{"formula": "Al3Nb2Zr2", "sg": "P6/mmm, #191", "xc": "r²SCAN", "V/N [Å³/atom]": 18}
{"formula": "CdSn2As2", "sg": "C2", "xc": "r²SCAN+rVV10", "V/N [Å³/atom]": 29}
{"formula": "RbBeSb", "sg": "P63/mmc", "xc": "r²SCAN+rVV10", "V/N [Å³/atom]": 29}
{"formula": "SrZr2N2S2", "sg": "Immm", "xc": "r²SCAN", "V/N [Å³/atom]": 19}
{"formula": "SiSe", "sg": "C2, #5", "xc": "r²SCAN+rVV10", "V/N [Å³/atom]": 24}
{"formula": "InWTi2", "sg": "P4/mmm, #123", "xc": "r²SCAN", "V/N [Å³/atom]": 17}
{"formula": "Ba2V3BF22", "sg": "R3, #146", "xc": "HSE", "V/N [Å³/atom]": 30}
{"formula": "TiTl4O4", "sg": "P2_1/c, #14", "xc": "r²SCAN+rVV10", "V/N [Å³/atom]": 22}
{"formula": "1T-HfSe2", "xc": "r²SCAN+rVV10", "V/N [Å³/atom]": 25}
{"formula": "V2PdZnO6", "sg": "P1, #1", "xc": "r²SCAN+U", "V/N [Å³/atom]": 11}
{"formula": "CsClO4", "sg": "P4/n", "xc": "r²SCAN", "V/N [Å³/atom]": 18, "measured": "CsClO4 (F-43m): volume 21.01 Å³/atom (diffraction)"}
{"formula": "Ir3Sc3B", "sg": "P2/c, #13", "case": "spin polarization neglected", "xc": "r²SCAN", "V/N [Å³/atom]": 16}
{"formula": "MnCuTeO5F", "sg": "Pna2_1, #33", "xc": "HSE", "V/N [Å³/atom]": 11}
{"formula": "TaAgSb2Te6", "sg": "P1, #1", "xc": "r²SCAN+rVV10", "V/N [Å³/atom]": 30}
{"formula": "AgLaSb2O5", "sg": "P4/mbm, #127", "xc": "r²SCAN+rVV10", "V/N [Å³/atom]": 15}
{"formula": "AlRu3Sb4", "sg": "Cmc2_1, #36", "xc": "r²SCAN+rVV10", "V/N [Å³/atom]": 19}
{"formula": "BiSr3O5", "sg": "Cc, #9", "xc": "r²SCAN", "V/N [Å³/atom]": 17}
{"formula": "CaPdZn", "sg": "Pnma", "xc": "r²SCAN", "V/N [Å³/atom]": 20}
{"formula": "LiCoF4", "sg": "P21/c", "xc": "r²SCAN", "V/N [Å³/atom]": 11, "measured": "volume 10.65 Å³/atom (diffraction)"}
{"formula": "Pt3P7", "sg": "P2_1/c, #14", "xc": "r²SCAN+rVV10", "V/N [Å³/atom]": 16}
{"formula": "Ru3TiB2", "sg": "Pnma, #62", "xc": "r²SCAN", "V/N [Å³/atom]": 11}
{"formula": "ZrTaOs2", "sg": "Pm-3m", "xc": "r²SCAN", "V/N [Å³/atom]": 17}
{"formula": "ZnCr2Sc", "sg": "P4/nmm, #129", "xc": "r²SCAN", "V/N [Å³/atom]": 16}
{"formula": "Co2Ca3O5", "sg": "Pmn2_1, #31", "xc": "r²SCAN+U", "V/N [Å³/atom]": 13}